orthorhombic Ti6Nb3FeIr2 [Cmmm]
functional: PET-OMat-S (machine-learned potential)
mean atomic volume: 16.0 Å^3/atom

monoclinic Cu4ZnCdSn2S8 [C2], +2% biaxial strain in the (001) plane
functional: PBEsol
mean atomic volume: 20.5 Å^3/atom

tetragonal SrIr2Si2 [I4/mmm]
functional: PBEsol
mean atomic volume: 17.5 Å^3/atom

orthorhombic aluminium titanate [Pnnm], at 10 GPa
functional: PBEsol
mean atomic volume: 11.0 Å^3/atom

orthorhombic TaCo [Pnma]
functional: r2SCAN
mean atomic volume: 14.1 Å^3/atom

rhombohedral ZrSiC2 [R3m]
functional: r2SCAN
mean atomic volume: 13.3 Å^3/atom

monoclinic Pb2Nb2O7 [C2/m]
functional: r2SCAN
mean atomic volume: 18.2 Å^3/atom

cubic Cs2NaInBr6 [Fm-3m]
functional: HSE06
mean atomic volume: 35.6 Å^3/atom

Na4ZnSb2 [R-3m]
functional: HSE06
mean atomic volume: 32.7 Å^3/atom

tetragonal La2BiAs [P4/mmm], at 1 GPa
functional: AM05
mean atomic volume: 31.6 Å^3/atom

orthorhombic Mg5Zn [Amm2]
functional: r2SCAN
mean atomic volume: 20.8 Å^3/atom

monoclinic GaAl3P2Sb2 [Cm], +3% biaxial strain in the (001) plane
functional: PET-OMat-S (machine-learned potential)
mean atomic volume: 26.1 Å^3/atom

hexagonal Tb6FeBi2 [P-62m]
functional: PBEsol
remark: doubtful
mean atomic volume: 26.5 Å^3/atom

rhombohedral Pb2SnCd2Te5 [R3m]
functional: PBEsol
mean atomic volume: 30.3 Å^3/atom

tetragonal TiRh5Ni2 [I4/mmm]
functional: PBEsol
mean atomic volume: 13.0 Å^3/atom

alpha-boron [R-3m]
functional: r2SCAN
mean atomic volume: 7.2 Å^3/atom
expt.: volume 7.32 Å³/atom (diffraction)

tetragonal Pb4CdTe5 [I4/mmm]
functional: GFN1-xTB (tight binding)
mean atomic volume: 30.0 Å^3/atom

orthorhombic manganese tetraboride [Immm]
functional: HSE06
mean atomic volume: 7.2 Å^3/atom
expt.: MnB4 (C2/m): volume 7.33 Å³/atom (diffraction)

orthorhombic TaV3Pd4 [Pmm2]
functional: MS0
mean atomic volume: 14.5 Å^3/atom

Ba2FePbS6 [P4/mmm]
functional: r2SCAN
mean atomic volume: 25.0 Å^3/atom

tetragonal Ca2Ir4ZnSn3 [P-4m2]
functional: r2SCAN
mean atomic volume: 20.6 Å^3/atom

tetragonal In4GaP4As [I-4m2]
functional: MACE-MPA-0 (machine-learned potential)
mean atomic volume: 26.0 Å^3/atom

monoclinic TiAu2Ag6 [C2/m]
functional: r2SCAN
mean atomic volume: 17.2 Å^3/atom

tetragonal Ti4FeRh [P4/mmm], -0.5% uniaxial strain along [110]
functional: MS-PBEl
mean atomic volume: 14.7 Å^3/atom